First-principles data

r2SCAN+rVV10 predicts that CuInZrS3 [Cmcm] has a bulk modulus of 46 GPa.

r2SCAN meta-GGA predicts that Ti3Fe2Hg2 [I4/mmm] has a bulk modulus of 106 GPa.

r2SCAN meta-GGA predicts that Y$_{2}$NaF$_{7}$ [R$\bar{3}$m, rhombohedral] has a bulk modulus of 65 GPa.

r2SCAN+U predicts that KNi$_{2}$TiO$_{7}$As [R$\bar{3}$, rhombohedral] has a bulk modulus of 97 GPa.

r2SCAN meta-GGA predicts that AlGa$_{2}$Hf [I$\bar{4}$m2, tetragonal] has a bulk modulus of 116 GPa.

r2SCAN meta-GGA gives CuPd$_{3}$RhSc$_{5}$ [P4/nmm, tetragonal] a bulk modulus of 117 GPa.

r2SCAN meta-GGA predicts that CaMg4O5 [R-3m] has a bulk modulus of 152 GPa.

r2SCAN+U predicts that Cu(NO3)2 [I41/a] has a bulk modulus of 2 GPa.

r2SCAN+rVV10 predicts that ZnYCsTe$_{3}$ [Cmcm, orthorhombic] has a bulk modulus of 23 GPa.

r2SCAN meta-GGA predicts that TaSrCs$_{2}$O$_{4}$F [Cmcm, orthorhombic] has a bulk modulus of 46 GPa.

r2SCAN+U gives Mn$_{3}$Cu$_{2}$O$_{8}$ [C2/m, monoclinic] a bulk modulus of 159 GPa.

r2SCAN meta-GGA predicts that CaO [P4/mmm] has a bulk modulus of 99 GPa. In experiments on CaO (Fm-3m), the bulk modulus is 112 GPa (298 K, isothermal).

r2SCAN meta-GGA gives Sr5Ir4As4Br2F4 [I4/mmm] a bulk modulus of 57 GPa.

r2SCAN meta-GGA gives ScTi5N6 [C2/m] a bulk modulus of 281 GPa.

r2SCAN meta-GGA predicts that CaSn [Cmcm] has a bulk modulus of 42 GPa.

r2SCAN meta-GGA gives Al$_{3}$GaO$_{6}$ [R3, rhombohedral] a bulk modulus of 251 GPa.

r2SCAN meta-GGA gives PdRuSc$_{2}$ [Pmma, orthorhombic] a bulk modulus of 137 GPa.

r2SCAN+rVV10 predicts that Ba$_{7}$B$_{30}$ [P4/mmm, tetragonal] has a bulk modulus of 77 GPa.

r2SCAN+U predicts that LaBi$_{8}$Fe$_{7}$B$_{16}$O$_{48}$ [R$\bar{3}$, rhombohedral] has a bulk modulus of 144 GPa.

r2SCAN+rVV10 gives AlSe [P6$_{3}$/mmc, hexagonal] a bulk modulus of 31 GPa.

r2SCAN meta-GGA predicts that SnHfSr$_{3}$BaO$_{7}$S [C2/m, monoclinic] has a bulk modulus of 109 GPa.

r2SCAN+U predicts that La2NiGeO6 [R-3] has a bulk modulus of 177 GPa.

r2SCAN meta-GGA gives Sc$_{4}$RbS$_{6}$ [P2$_{1}$/m, monoclinic] a bulk modulus of 42 GPa.

r2SCAN meta-GGA predicts that MgLa$_{2}$TeSe$_{3}$ [Pnma, orthorhombic] has a bulk modulus of 32 GPa.

r2SCAN meta-GGA gives HfB2O5 [P21/c] a bulk modulus of 240 GPa. When it is measured, the bulk modulus is 223 GPa (single crystal, synchrotron single-crystal X-ray diffraction in a diamond anvil cell).

r2SCAN+rVV10 predicts that W$_{5}$Na$_{4}$S$_{20}$ [P1, triclinic] has a bulk modulus of 26 GPa.

r2SCAN meta-GGA gives ZrScMgN$_{3}$ [P3$_{1}$12, trigonal] a bulk modulus of 203 GPa.

r2SCAN+rVV10 predicts that Sc$_{2}$AuAgO$_{4}$ [P2/c, monoclinic] has a bulk modulus of 146 GPa.

r2SCAN+rVV10 gives WZn$_{3}$O$_{6}$ [R3, rhombohedral] a bulk modulus of 156 GPa.

r2SCAN meta-GGA gives AlGa$_{3}$O$_{6}$ [Pna2$_{1}$, orthorhombic] a bulk modulus of 208 GPa.

r2SCAN meta-GGA predicts that Sn$_{3}$Ir$_{2}$ [P6$_{3}$/mmc, hexagonal] has a bulk modulus of 147 GPa.

r2SCAN+rVV10 predicts that BaSe$_{3}$S$_{4}$ [P3, trigonal] has a bulk modulus of 19 GPa.